{"formula": "Ta3VGa4", "sg": "Cm", "xc": "SevenNet-0 (machine-learned potential)", "volume [Å³ per atom]": 15.9}
{"formula": "Te2V", "sg": "P-3m1", "xc": "r2SCAN+rVV10", "volume [Å³ per atom]": 26.0, "measured": "Te2V (C2/m): volume 24.47 Å³/atom (diffraction)"}
{"formula": "SiTaZr", "sg": "I4/mmm", "xc": "HSEsol", "volume [Å³ per atom]": 17.7}
{"formula": "Nb4TeS", "sg": "Imma", "xc": "r2SCAN+D3(BJ)", "volume [Å³ per atom]": 20.2}
{"formula": "RbPtO6I", "sg": "P312", "xc": "vdW-DF", "volume [Å³ per atom]": 18.1}
{"formula": "Mg3RuSc4", "sg": "P4/mmm", "xc": "DFT (PBEsol)", "volume [Å³ per atom]": 21.2}
{"formula": "Ni2Ta", "sg": "P6/mmm", "xc": "AM05", "volume [Å³ per atom]": 12.6, "measured": "Ni2Ta (I4/mmm): volume 13.23 Å³/atom (diffraction)"}
{"formula": "PbSi7C2Ge6", "sg": "Imm2", "case": "-0.8% uniaxial strain along [001]", "xc": "MACE-MPA-0 (machine-learned potential)", "volume [Å³ per atom]": 19.5}